Hf4Co7Ge6 [Im-3m], +2.4% biaxial strain in the (110) plane | PET-OMat-S (machine-learned potential) | volume per atom 15 A^3/atom
Ga5N2As3 [I-4m2] | PET-MAD-S 1.6 (machine-learned potential) | volume per atom 18 A^3/atom
PNbO4 [Cmcm] | GGA-PBE | volume per atom 11 A^3/atom
KYTi2O6 [I-42m] | GGA-PBEsol | volume per atom 11 A^3/atom
HfMn5O6 [P-6] | GGA-PBEsol (remark: not the ground state) | volume per atom 11 A^3/atom
MgZn6O7 [R3m] | MACE-MPA-0 (machine-learned potential) | volume per atom 12 A^3/atom
MgZnSi2O6 [R3], +0.5% biaxial strain in the (10-10) plane | rigid-ion Morse (force field) | volume per atom 9 A^3/atom
1T-TiSe2, -0.5% biaxial strain in the (0001) plane | vdW-DF-cx | volume per atom 21 A^3/atom [expt.: unstrained TiSe2 (P-3m1): volume = 21.80 Å³/atom (diffraction)]
dhcp Al [P63/mmc] | WC | volume per atom 16 A^3/atom [expt.: Al (Fm-3m): volume = 16.60 Å³/atom (diffraction)]
TaPtS4 [P2/m], at 1.5 GPa | PBE+D3(BJ) | volume per atom 18 A^3/atom
Ga5NP4 [R3m] | GFN1-xTB (tight binding) | volume per atom 21 A^3/atom
NbO2 [Fm-3m], at 6 GPa | r²SCAN | volume per atom 10 A^3/atom [expt.: NbO2 (I41/a) at ambient pressure: volume = 11.72 Å³/atom (diffraction)]
Cu6TaNbS8 [P-42m] | GGA-PBEsol | volume per atom 20 A^3/atom
Li4AsH [I41/a] | GGA-PBEsol | volume per atom 15 A^3/atom
AgCu2Al [R3m] | optB88-vdW | volume per atom 14 A^3/atom
PbCdSe2O6 [Pm] | GGA-PBEsol | volume per atom 14 A^3/atom
BaCaMgTeO6 [F-43m] | r²SCAN | volume per atom 13 A^3/atom
GaSc5N6 [Amm2] | PET-MAD-S 1.6 (machine-learned potential) | volume per atom 13 A^3/atom
In5Sb3As2 [I-4m2], -1.5% biaxial strain in the (001) plane | PET-OMat-S (machine-learned potential) | volume per atom 33 A^3/atom
Si3Ge2Sn [P3m1], -1% uniaxial strain along [1-100] | PET-MAD-S 1.6 (machine-learned potential) | volume per atom 23 A^3/atom
AuCu5I6 [P3m1], -1% biaxial strain in the (11-20) plane | GFN1-xTB (tight binding) | volume per atom 30 A^3/atom
GaB4N3P2 [R3m] | GGA-PBEsol | volume per atom 9 A^3/atom
GaBP2 [P-4m2], -2% biaxial strain in the (001) plane | GGA-PBEsol | volume per atom 15 A^3/atom
SnSi2O6 [C222] | MACE-MPA-0 (machine-learned potential) | volume per atom 16 A^3/atom
TiCoPt3Si10 [R3m] | GGA-PBE | volume per atom 16 A^3/atom
Nb2AlNi [Pmm2], at 8 GPa | GGA-PBE | volume per atom 15 A^3/atom
ThB12 [Fm-3m], at 2.5 GPa | vdW-DF-cx | volume per atom 8 A^3/atom
SnGeN2 [Ima2] | PET-MAD-S 1.6 (machine-learned potential) | volume per atom 14 A^3/atom
In2GaSbN4 [Cm] | PET-OMat-S (machine-learned potential) | volume per atom 16 A^3/atom
Ni4GeSi3 [R3], -3.6% biaxial strain in the (0001) plane | PET-OMat-S (machine-learned potential) | volume per atom 12 A^3/atom
GeSi3C4 [P3m1], -1.5% biaxial strain in the (0001) plane | LDA | volume per atom 10 A^3/atom
HfSnSiGeO8 [I-4m2] | MACE-MPA-0 (machine-learned potential) | volume per atom 11 A^3/atom